rVV10 predicts that Te4 Ti3 (R-3m) has a V/N of 26.5 Å³ per atom. PBEsol predicts that V1 W1 (Pm-3m) has a V/N of 14.2 Å³ per atom. PET-MAD-S 1.6 (machine-learned potential) predicts that ordered HfZrMo0.75W0.25Ir (P-43m) (+3% biaxial strain in the (001) plane) has a V/N of 18.5 Å³ per atom. PBEsol predicts that Sc2OsCu (P4/mmm) has a V/N of 16.4 Å³ per atom. MACE-MPA-0 (machine-learned potential) gives As2 Ba1 Mn1 O2 Sr1 Zn2 (I4mm) (+1% biaxial strain in the (001) plane) a V/N of 19.1 Å³ per atom. PBEsol gives Fe3 La1 O9 Sr2 (P-3m1) (+0.5% biaxial strain in the (0001) plane) a V/N of 11.0 Å³ per atom. r2SCAN+rVV10 predicts that tungsten(VI) oxide (P6/mmm) has a V/N of 10.6 Å³ per atom. Experimentally, WO3 (P21/c) has a volume of 13.24 Å³/atom (diffraction). r2SCAN predicts that BaAgPSe4 (I-4) (remark: doubtful: it relaxed to a cell whose proportions differ from the given one's by over 8%) has a V/N of 32.7 Å³ per atom.